Simulation summary

tetragonal Mn<sub>3</sub>Pt<sub>3</sub>Ni<sub>2</sub> in P4mm, No. 99 by SevenNet-0 (machine-learned potential) (remark: not the ground state; without LO-TO splitting) => maximum zone-center phonon frequency (no LO-TO splitting) 332 1/cm
cubic tungstia, ε<sub>biax</sub> = +1.5% in the (001) plane, all other strains zero by PET-OMat-S (machine-learned potential) (remark: without LO-TO splitting) => maximum zone-center phonon frequency (no LO-TO splitting) 618 1/cm
SnSiC2 in P63mc, on the lattice of PbSiC2 by PET-OMat-S+D3(BJ) (machine-learned potential) (remark: without LO-TO splitting) => maximum zone-center phonon frequency (no LO-TO splitting) 810 1/cm
cubic zirconium nitride fluoride (ZrNF) in F-43m, No. 216, uniaxial strain ∥ [001]: +1% by GGA-PBEsol (remark: without LO-TO splitting) => maximum zone-center phonon frequency (no LO-TO splitting) 522 1/cm
CaCl2-type CaBr2 in Pnnm by vdW-DF-cx (remark: without LO-TO splitting) => maximum zone-center phonon frequency (no LO-TO splitting) 215 1/cm
NiCuAl2 in P4/mmm by SevenNet-0 (machine-learned potential) (remark: doubtful: it relaxed to a cell whose proportions differ from the given one's by over 8%; without LO-TO splitting) => maximum zone-center phonon frequency (no LO-TO splitting) 303 1/cm
tetragonal Mn<sub>3</sub>Co<sub>3</sub>Ni<sub>2</sub>N<sub>2</sub> in P4mm, No. 99 by PET-OMat-S (machine-learned potential) (remark: without LO-TO splitting) => maximum zone-center phonon frequency (no LO-TO splitting) 669 1/cm
zabuyelite (Li2CO3) in C2/c, +1.6% biaxial strain in the (001) plane by GGA-PBEsol (remark: without LO-TO splitting) => maximum zone-center phonon frequency (no LO-TO splitting) 1470 1/cm [measured: unstrained Li2CO3 (C2/c): highest zone-centre phonon = 1468 cm⁻¹ (powder, ATR infrared spectroscopy)]
W2MoO9 in P4/mmm by PET-OMat-S (machine-learned potential) (remark: without LO-TO splitting) => maximum zone-center phonon frequency (no LO-TO splitting) 945 1/cm
tetragonal Au<sub>2</sub>PbGeSe<sub>4</sub> in I-4, No. 82 by PET-MAD-S 1.6 (machine-learned potential) (remark: without LO-TO splitting) => maximum zone-center phonon frequency (no LO-TO splitting) 234 1/cm
hexagonal CaCdLi<sub>10</sub> in P6/mmm, No. 191 by PET-OMAD-S (machine-learned potential) (remark: without LO-TO splitting) => maximum zone-center phonon frequency (no LO-TO splitting) 454 1/cm
trigonal Pb<sub>2</sub>MgS<sub>3</sub> in P-3m1, No. 164 by PET-MAD-S 1.6 (machine-learned potential) (remark: without LO-TO splitting) => maximum zone-center phonon frequency (no LO-TO splitting) 316 1/cm